DFT results

compound; space group; case; theory; remark; result; measured
monoclinic RuIr2NiSi8; Cm, monoclinic; -; WC; -; D(E) averaged from about 0.4 eV below to about 0.4 eV above EF 0.360 states/eV per atom; -
HfTa2W2Cr; C2/m; -; DFT (PBEsol); without LO-TO splitting; highest-frequency Γ mode without LO–TO splitting 354 cm-1; -
tetragonal CaMgF4; P4/mmm, tetragonal; -; PET-OMat-S (machine-learned potential); -; mean atomic volume 12.2 Å3/atom; -
rhombohedral ordered Al1.5In0.5O3; R3, rhombohedral; -; DFT (PBE); -; calculated E_gap 3.50 eV; -
trigonal ordered In0.5Al0.5Sb; P3m1, trigonal; -; DFT (PBE); -; calculated E_gap 0.18 eV; -
cubic ordered In0.75Ga0.25Sb; P-43m, cubic; -; revPBE+D3; doubtful; "Voigt–Reuss–Hill shear modulus 14.74 GPa; Young's modulus (Voigt–Reuss–Hill average) 39.85 GPa; C11 60.06 GPa; C12 37.28 GPa; C44 17.52 GPa; Poisson's ratio νH in the Hill approximation 0.352"; -
FeAl; Pm-3m; +2.4% biaxial strain in the (001) plane, other dimensions held; DFT-LDA; -; "D(E) averaged from about 0.2 eV below to about 0.2 eV above EF 1.084 states/eV per atom; average electron speed at the Fermi level 3.081 10⁵ m/s; electron spin polarization in an energy window around EF -76.18 %; largest local magnetic moment (spin contribution) 0.785 Bohr magnetons; E_strained − E_unstrained 17.76 meV/atom; average of the two in-plane principal stresses (tension taken as positive) 9.606 GPa"; unstrained FeAl (Pm-3m): ordered moment = 0 μB (for Fe)
orthorhombic Ta2O5; Cmmm, orthorhombic; at 5 GPa; HSE06@PBE; -; calculated E_gap 4.01 eV; Ta2O5 (phase not stated) at ambient pressure: band gap = 3.9 eV
orthorhombic BaPbZr2O6; Amm2, orthorhombic; -; DFT (PBEsol); -; mean atomic volume 14.6 Å3/atom; -
cubic Ge3As4; P-43m, cubic; -; r2SCAN+SOC; -; "Voigt–Reuss–Hill shear modulus 35.42 GPa; Young's modulus (Voigt–Reuss–Hill average) 87.79 GPa; C11 91.92 GPa; C12 38.24 GPa; C44 42.65 GPa"; -
hexagonal ScInO3; P63/mmc, hexagonal; -; DFT (PBEsol); -; mean atomic volume 12.8 Å3/atom; -
B2 ScAg; -; -; DFT (r2SCAN); -; bulk modulus K 89 GPa; -